Comparing methods with experiment: volume

C10H7FN2O2 (P21)
- calculated, r2SCAN+rVV10: 9.64 Å³/atom
- lab: 10.26 Å³/atom (293 K, diffraction)

CdTlSb (Pnma)
- calculated, r2SCAN+rVV10: 28.68 Å³/atom
- calculated, r2SCAN meta-GGA: 29.46 Å³/atom
- calculated, r2SCAN+SOC: 29.18 Å³/atom
- lab: 28.34 Å³/atom (diffraction)

Na10Co4O9 (P-1)
- calculated, r2SCAN+U: 14.04 Å³/atom
- lab: 14.23 Å³/atom (diffraction)
- lab: 14.10 Å³/atom (diffraction)

C12H12Na2O14Rb2 (P-1)
- calculated, r2SCAN+rVV10: 10.66 Å³/atom
- lab: 11.22 Å³/atom (300 K, diffraction)

C2HO2Cl3 (P21/c)
- calculated, r2SCAN+rVV10: 17.1 Å³/atom
- lab: 17.98 Å³/atom (105 K, diffraction)

Cs3NiF7 (P4/mbm)
- calculated, r2SCAN+U: 19.31 Å³/atom
- lab: 19.42 Å³/atom (diffraction)

K4P21I (Cmcm)
- calculated, r2SCAN+rVV10: 26.1 Å³/atom
- lab: 26.26 Å³/atom (diffraction)

Li2Sr2Al(PO4)3 (P21/c)
- calculated, r2SCAN meta-GGA: 11.73 Å³/atom
- lab: 11.78 Å³/atom (293 K, diffraction)

Sr28In11 (Imm2)
- calculated, r2SCAN meta-GGA: 41.35 Å³/atom
- lab: 41.14 Å³/atom (diffraction)

C6H4I2N2O2 (P21/c)
- calculated, r2SCAN+rVV10: 14.19 Å³/atom
- lab: 14.70 Å³/atom (120 K, diffraction)

C9H10ClNO (P-1)
- calculated, r2SCAN+rVV10: 9.37 Å³/atom
- lab: 10.22 Å³/atom (293 K, diffraction)

tetragonal LaFeAsO
- calculated, r2SCAN meta-GGA: 18.3 Å³/atom
- lab: 17.79 Å³/atom (diffraction)

antiperovskite Nd3InC
- calculated, r2SCAN+rVV10: 26.7 Å³/atom
- calculated, r2SCAN meta-GGA: 27.04 Å³/atom
- lab: 26.01 Å³/atom (diffraction)

Y(CH3ON)2(HCO2)3 (C2)
- calculated, r2SCAN meta-GGA: 9.87 Å³/atom
- lab: 9.98 Å³/atom (293 K, diffraction)

NH4Al(BH4)4 (Fddd)
- calculated, r2SCAN+rVV10: 8.35 Å³/atom
- lab: 8.94 Å³/atom (240 K, diffraction)

C10H16Ag2Br4N4 (P21/c)
- calculated, r2SCAN+rVV10: 12.14 Å³/atom
- lab: 12.67 Å³/atom (291 K, diffraction)